We ran DFT-HSE06 on IrLiTe2 (P-3m1) (sheared by +4.5% between the [11-20] and [1-100] axes) and found that its computed min. direct gap is 0.971 eV, its elastic strain energy is 7.723 meV/atom and its stress in shear is 2.530 GPa.
We ran DFT-HSE06 on Al2PSb (R3m) and found that its computed min. direct gap is 1.263 eV.
When BiKSSe (R3m) is calculated with DFT-PBEsol, the computed min. direct gap is 1.609 eV.
We ran B3LYP on Zn3BeTe3S (Cm) and found that its computed min. direct gap is 2.845 eV.
When Hg3BeS4 (I-42m) (+1% (001) biaxial strain) is calculated with GW (G0W0 from r2SCAN), the computed min. direct gap is 1.310 eV.
We ran evGW@r2SCAN on PtBaSeO6 (P312) (at the lattice parameters of BaPtTeO6) and found that its computed min. direct gap is 4.228 eV.
We ran DFT-HSE06 on ScInAl2N4 (R-3m) (-3.6% biaxial strain in the (0001) plane) and found that its computed min. direct gap is 3.292 eV.
When ordered Ga0.4Al0.6As (Imm2) is calculated with v2-sregTM, the computed min. direct gap is 1.555 eV.
When AlBAs2 (P-4m2) (-2% (100) biaxial strain) is calculated with DFT-HSE06, the computed min. direct gap is 0.965 eV.
We ran r2SCAN+rVV10 on Pt2SnS4Se2 (P3m1) and found that its computed min. direct gap is 1.126 eV.
We ran HISS on As3SbSe2Te4 (R3m) and found that its computed min. direct gap is 0.515 eV.
When BaAuO2 (C2/m) is calculated with DFT-HSE06, the computed min. direct gap is 2.953 eV.
As measured, unstrained YN (Fm-3m) has a smallest direct gap of 1.45 eV (powder, optical absorption edge). When rock-salt YN (sheared by +2.4% between the [001] and [110] axes) is calculated with DFT (LDA) (remark: doubtful: the gap is so narrow that the bands may be crossed or inverted), the computed min. direct gap is 0.419 eV.
When Sn2Pb2Se2STe (Cm) (+1% (001) biaxial strain) is calculated with DFT-r2SCAN, the computed min. direct gap is 0.462 eV.
When double perovskite WCdBa2O6 is calculated with DFT-HSE06, the computed min. direct gap is 4.738 eV.
In experiments on Mg0.4Zn0.6O (alloy, wurtzite, P63mc), the optical gap is 4.35 eV (film, 298 K, direct-gap plot, excitonic edge, barrier layer, optical transmittance). When ordered Mg0.4Zn0.6O (R3m) is calculated with rVV10, the computed min. direct gap is 1.260 eV.